Calculated properties

| Crystal | Symmetry | System | Method | Volume [Å³ per atom] | observed |
|---|---|---|---|---|---|
| MgO4SiZn | Imma, #74 | uniaxial [010] strain of -2.4% | PBEsol | 9.5 | - |
| body-centered cubic Ag | - | - | PBE | 18.0 | Ag (Fm-3m): volume 17.05 Å³/atom (293 K, diffraction) |
| GeSiSn2 | Pmm2, #25 | (001) plane strained biaxially by +1.5% | PET-OMat-S (machine-learned potential) | 29.3 | - |
| H2O | P4_2nm, #102 | - | LDA | 5.2 | H2O (R-3): volume 8.32 Å³/atom (diffraction) |
| alpha-AgF2 | Pbca, #61 | uniaxial [100] strain of -2% | rev-vdW-DF2 | 14.0 | unstrained AgF2 (Pbca): volume 13.80 Å³/atom (diffraction) |
| Pb2CdWO6 | Imm2 | - | r²SCAN | 14.9 | - |
| W3MoO12 | P4/mmm | -3% uniaxial strain along [001] | PBEsol | 13.4 | - |
| In2AlNP2 | P3m1 | at 4.5 GPa | optB88-vdW | 20.1 | - |
| MoReTe4 | P-6m2, #187 | - | LDA | 24.4 | - |
| B12Th | Fm-3m, #225 | P = 5 GPa | PBEsol | 8.1 | - |
| GaLuO3 | R3c, #161 | - | PBE | 11.8 | - |
| periclase (MgO) | - | - | rSCAN | 9.3 | volume 9.33 Å³/atom (298 K, diffraction) |
| MgBe2As2 | P-3m1 | - | revPBE | 16.5 | - |
| HfN6Ti2Zr3 | Amm2, #38 | - | r²SCAN | 11.3 | - |
| GeHfTe4 | Cmc2_1, #36 | (010) plane strained biaxially by +0.75% | PBE+D3(BJ) | 28.2 | unstrained GeHfTe4 (Cmc21): volume 29.03 Å³/atom (290 K, diffraction) |
| GeSn | P6_3mc, #186 | - | LDA | 27.7 | - |